{"compound": "Rb2GeBr3Cl2I", "space_group": "P1", "method": "GGA-PBEsol", "density [g/cm³]": 3.983, "mean distance to the nearest neighbour [Å]": 2.682, "lattice constant a [Å]": 7.214, "lattice constant b [Å]": 7.261, "lattice constant c [Å]": 10.84}
{"compound": "BaNbS3", "space_group": "Pm-3m", "system": "+0.5% biaxial strain in the (001) plane", "method": "r²SCAN", "density [g/cm³]": 4.644, "mean distance to the nearest neighbour [Å]": 2.642, "shortest distance from S to its first shell of neighbours [Å]": 2.429, "longest distance from S to its first shell of neighbours [Å]": 2.451, "strain normal to the (001) plane [%]": -0.389}
{"compound": "Ti8Pt", "space_group": "I4/mmm", "method": "r²SCAN", "density [g/cm³]": 6.430, "mean distance to the nearest neighbour [Å]": 2.755, "lattice constant a [Å]": 9.815, "lattice constant c [Å]": 3.099, "mean distance from the Ti site to its 14 nearest neighbours [Å]": 2.971}
{"compound": "TlNbO4", "space_group": "P2/c", "method": "HSE", "density [g/cm³]": 7.872, "mean distance to the nearest neighbour [Å]": 1.954, "lattice constant a [Å]": 4.969, "lattice constant b [Å]": 5.901, "lattice constant c [Å]": 5.201, "β of the conventional cell [°]": 91.84}
{"compound": "Sc3NiCu2Al3", "space_group": "P-62m", "method": "r²SCAN", "density [g/cm³]": 4.560, "mean distance to the nearest neighbour [Å]": 2.594, "lattice constant a [Å]": 6.985, "lattice constant c [Å]": 3.461, "mean distance from the Ni site to its 9 nearest neighbours [Å]": 2.580}
{"compound": "AuCu3-type GdSn3", "measured": "a = 4.678 Å (experimental value quoted from Iandelli and Palenzona)", "method": "GGA-PBEsol", "remark": "not the ground state", "density [g/cm³]": 8.491, "mean distance to the nearest neighbour [Å]": 3.286, "lattice constant a [Å]": 4.648, "mean distance from the Gd site to its 12 nearest neighbours [Å]": 3.286}
{"compound": "Hf4Ru8SnGe3", "space_group": "Pm-3m", "method": "r²SCAN", "density [g/cm³]": 12.58, "mean distance to the nearest neighbour [Å]": 2.694, "lattice constant a [Å]": 6.260, "mean distance from the Hf site to its 8 nearest neighbours [Å]": 2.711}
{"compound": "PbHg3Te4", "space_group": "Pm", "method": "GGA-PBEsol", "density [g/cm³]": 7.313, "mean distance to the nearest neighbour [Å]": 2.866}